DFT results

kotulskite (PdTe), under uniaxial strain of +2.4% in the [1-100] direction, other dimensions fixed
functional: PET-OMat-S (machine-learned potential)
lowest optical phonon at the zone centre (negative if imaginary): 54.75 cm⁻¹

monoclinic gold aluminum sulfide (AuAlS2) (C2/c), under biaxial strain of +1.5% in the (001) plane
functional: DFT (PBEsol)
lowest optical phonon at the zone centre (negative if imaginary): 54.89 cm⁻¹

tetragonal silver mercury gallium telluride (AgHg2GaTe4) (I-42m)
functional: PET-OMat-S (machine-learned potential)
energy of formation: -0.2 eV per atom

trigonal C3MoSi2 (P3m1)
functional: DFT (PBEsol)
elastic constant C33: 474.5 GPa
elastic constant C44: 96.11 GPa
Poisson's ratio (Hill average): 0.265
longitudinal speed of sound in a polycrystal: 9.131 km/s
transverse speed of sound in a polycrystal: 5.165 km/s
elastic Debye temperature: 767.0 K

RaAuSeF (P4/nmm)
functional: DFT (r2SCAN)
remark: without LO-TO splitting
top optical phonon: 247 cm⁻¹

Ti2SnS3Se3 (P3m1)
functional: DFT (r2SCAN)
density of states within about 0.2 eV of the Fermi level: 0.142 states/eV per atom

triclinic copper niobium sulfide (CuNb2S6) (P-1)
functional: hybrid DFT (HSE06)
calculated band gap: 0.0 eV

Cu2Co2PtNi (P4/mmm)
functional: WC
volume: 12 Å³ per atom

cubic cobalt nitride (Co4N) (Pm-3m), under uniaxial strain of +2% in the [111] direction, other dimensions fixed
functional: DFT (PBEsol)
net moment: 1.2 μB per atom

Zr3In (Pm-3n)
functional: PET-OMAD-S (machine-learned potential)
volume: 22 Å³ per atom
experiment: Zr3In (Pm-3m): volume = 22.18 Å³/atom (diffraction)

inverse spinel Mg2O4Sn (Imma)
functional: DFT (r2SCAN)
lowest optical phonon at the zone centre (negative if imaginary): 121.8 cm⁻¹
mean lattice thermal conductivity at 300 K: 24.52 W/(m K)
mean lattice thermal conductivity at 300 K with a single isotope of each element: 25.53 W/(m K)

trigonal magnesium tin nitride (MgSnN2) (P3m1)
functional: DFT (PBEsol)
volume: 14 Å³ per atom